Computed values

| Crystal | Space group | Case | Theory | Cell volume per atom [Å³/atom] | lab value |
|---|---|---|---|---|---|
| Mg3CdZn2Se6 | No. 156 | - | DFT (PBEsol) | 25 | - |
| Hg2ZnTe3 | No. 5 | ε_biax = +2% in the (001) plane | RPBE+D3 | 31 | - |
| Ti3SeS2 | No. 187 | -1% axial strain in the [0001] direction | PET-OMat-S (machine-learned potential) | 16 | - |
| CoPt | No. 221 | - | LAK | 15 | CoPt (P4/mmm): volume 13.34 Å³/atom (diffraction) |